HSE06, corrected for spin-orbit coupling gives rutile SnO$_2$ in P4$_2$/mnm an enthalpy of formation of -1.68 eV per atom. Measurements on it find a formation enthalpy of -581 kJ/mol (cassiterite, 298 K). r²SCAN0 gives Fe$_3$Al$_2$Si$_4$ in Cmcm a volume per atom of 12.6 Å3/atom. In the lab, it shows a volume of 12.81 Å³/atom (293 K, diffraction). BLYP predicts that cubic SrCl$_2$ has a G (polycrystalline average) of 12.1 GPa, an isotropic Young's modulus of 32.1 GPa, an effective isotropic Poisson ratio of 0.328, an elastic stiffness coefficient c$_{11}$ of 63.1 GPa, an elastic stiffness coefficient c$_{12}$ of 15.1 GPa and an elastic stiffness coefficient c$_{13}$ of 15.1 GPa. When it is measured, the shear modulus is 14.69 GPa (fluorite, 300 K, Hill average from single-crystal constants, resonance), the Poisson's ratio is 0.313 (fluorite, 300 K, Hill average of single-crystal constants, pulse ultrasonic elastic constants), the C11 is 70.2 GPa (195 K, ultrasonic pulse echo) and the C12 is 17.3 GPa (195 K, ultrasonic pulse echo). GGA-PBEsol predicts that K$_2$CuNbS$_4$ in Fddd has an enthalpy of formation of -1.06 eV per atom. SCAN gives spinel Na$_2$WO$_4$ a volume per atom of 13.1 Å3/atom. Measurements on it find a volume of 13.59 Å³/atom (298 K, diffraction). r²SCAN gives Re$_2$P in Pnma a cohesive energy (E$_c$) of 6.36 eV per atom. r²SCAN+D4 gives wulfenite (PbMoO$_4$) in I4$_1$/a an a-axis lattice constant of 5.463 angstrom and a cell parameter along the c axis of 12.058 angstrom. In experiments on it, a = 5.435, c = 12.108 Å (scheelite-type tetragonal, single crystal, 293 K, single-crystal XRD). r²SCAN0 gives post-perovskite CaIrO$_3$ an a-axis lattice constant of 3.145 angstrom, a b-axis length of 9.804 angstrom and a cell parameter along the c axis of 7.207 angstrom. Experiment gives CaIrO3 (Cmcm) a = 3.136, b = 9.882, c = 7.299 Å (205 K, diffraction, on the paper's own axes). HSE06+D3 gives MgTa2O6 in P42/mnm a static dielectric constant ε$_0$ of 28.4. Measurements on MgTa2O6 (P42/mnm) find a static permittivity of 28 (powder, microwave dielectric measurement). G0W0@HSE06 gives A-type Ce$_2$O$_3$ (on the r2SCAN+U structure) a calculated minimum direct band gap of 2.56 eV. As measured, it has a band gap of 2.4 eV (optical measurement). HSEsol predicts that CdSb in Pbca has an incompressibility of 51 GPa. rVV10 gives α-MgH2 in P42/mnm a volume per atom of 10.2 Å3/atom. As measured, it has a volume of 10.27 Å³/atom (diffraction). an optimally tuned hybrid with spin-orbit coupling gives cubic SrF$_2$ in Fm-3m (on the r2SCAN structure) a calculated bandgap energy of 12.09 eV. revPBE gives CdI2-type CoBr$_2$ (remark: it relaxed far from the starting structure) a high-frequency dielectric constant of 4.23. r²SCAN+D3 predicts that HgTe in F-43m has an a-axis lattice constant of 6.532 angstrom. Measurements on it find a = 6.453 Å (zincblende, 300 K). PBE+D3 predicts that Be2C in Fm-3m has an incompressibility of 214 GPa. r²SCANh predicts that corundum-type Mg$_4$Nb$_2$O$_9$ has a calculated minimum direct band gap of 5.08 eV. B3LYP predicts that L12 FePd$_3$ has a spin magnetic moment μ$_S$ on the iron atom of 3.74 μB and a spin magnetic moment μ$_S$ on the palladium atom of 0.35 μB. Experiment gives it an ordered moment of 2.73 μB (Cu3Au type, for Fe, 300 K, neutron diffraction and magnetization) and an ordered moment of 0.51 μB (powder, for Pd, 300 K, neutron diffraction with magnetization). PBE0 gives tetragonal Nb$_5$Ge$_3$ an a-axis lattice constant of 10.146 angstrom and a cell parameter along the c axis of 5.120 angstrom. As measured, it has a = 10.14, c = 5.15 Å (W5Si3 type, phase composition given as NbGe0.54). B3LYP predicts that Nd2Zr2O7 in Fd-3m (remark: without LO-TO splitting) has an ω$_{max}$(Γ) of 747 cm^-1. r²SCAN+rVV10 predicts that orthorhombic LuFeO$_3$ has a volume per atom of 10.8 Å3/atom. Experiment gives it a volume of 10.94 Å³/atom (diffraction). r²SCAN predicts that KOH in P21/c has a volume per atom of 13.6 Å3/atom. When KOH (P21/c) is measured, the volume is 14.04 Å³/atom (diffraction). vdW-DF-cx gives alpha-V$_2$O$_5$ in Pmmn a volume per atom of 12.7 Å3/atom. In experiments on it, the volume is 12.91 Å³/atom (diffraction). BLYP predicts that L12 ScAl$_3$ has an enthalpy of formation of -0.46 eV per atom. Experimentally, it has a formation enthalpy of -0.451 eV/atom (L12 ordered cubic, 300 K).